Simulation summary

| formula | space group | case | theory | remark | result | experimental value |
|---|---|---|---|---|---|---|
| NiAs-type MgTe | - | uniaxial [11̄00] strain of -0.5% | GGA-PBEsol | - | calculated lowest direct band-gap energy E_dir 1.987 eV | unstrained MgTe (F-43m): band gap = 3.6 eV |
| C₂Cr₃N₄Ta₃ | P3m1 | - | MS-B86bl | - | heat of formation -0.39 eV atom⁻¹ | - |
| Ba₄Pt | Pm3̄m | (001) in-plane biaxial strain of +0.75% | r2SCAN-L | - | N(E) within ~0.2 eV of EF 0.794 states/eV per atom | - |
| Sr2YInTe4 | P2/m | - | DFT-LDA | doubtful: it includes the strain energy of another functional's geometry | heat of formation -1.28 eV atom⁻¹ | - |
| MgVS2 | C2/m | - | PBEsol+DMFT | - | maximum long-time d-shell magnetic moment in the paramagnetic phase 2.922 Bohr magnetons; largest instantaneous d-electron local moment 3.049 Bohr magnetons | - |
| F₆HgRb₂ | Fm3̄m | - | r²SCAN | doubtful: two programs disagree under PBEsol | imaginary refractive index (589 nm) 0.965 | - |
| C₄H₈N₁₀O₈ | P1̄ | pressure: 3 GPa | r2SCAN+D3(BJ) | - | calculated lowest direct band-gap energy E_dir 2.862 eV | - |
| Ti3Sn | Cmcm | - | r²SCAN | - | cell parameter a 5.733 angstrom; b-axis lattice constant 10.49 angstrom; unit cell dimension c 4.736 angstrom; density 6.116 g/cc; mean nearest-neighbor separation 2.819 angstrom; shortest Ti nearest-neighbour distance 2.772 angstrom | a = 5.87, b = 10.37, c = 4.76 Å (93 K, powder X-ray diffraction, on the paper's own axes); Ti3Sn (P63/mmc): density = 6 g/cm³ |